Simulation summary

crystal & space group & case & theory & remark & result & experiment \\
\hline
Sc3GaO6 & Ia-3, No. 206 & - & r2SCAN+rVV10 & - & theoretical band gap 3.26 eV & - \\
Cu2CdGeTe2Se2 & C2, No. 5 & point defect Ag_i & a hydrogen-like model (on r2SCAN+rVV10's band mass) & a hydrogen-like estimate & defect's donor level, below the conduction-band bottom 0.01 eV; defect's deepest level, from the nearer band edge 0.01 eV & - \\
NiPdSi2 & P21/m, No. 11 & - & GGA-PBEsol & - & energy of formation -0.59 eV per atom & - \\
ScHf5N6 & C2/m, No. 12 & - & r²SCAN & - & shear modulus 173 GPa; Young's modulus 428 GPa & - \\
α-LiNbWO6 & - & - & HSE & - & theoretical band gap 3.96 eV & - \\
BaCo2Si2 & I4/mmm & - & r²SCAN & - & energy of formation -0.41 eV per atom & - \\
G-phase Hf6Co16Si7 & - & - & r²SCAN & - & largest atomic moment 1.13 μB; magnetisation 0.00 T; size of the spin polarisation at Fermi level 0.00 %; lead of parallel spins over the best other order -24 meV per magnetic atom & - \\
SrAuSb & P63/mmc, No. 194 & - & r2SCAN+rVV10 & - & volume 27.7 Å³ per atom & volume = 27.40 Å³/atom (diffraction) \\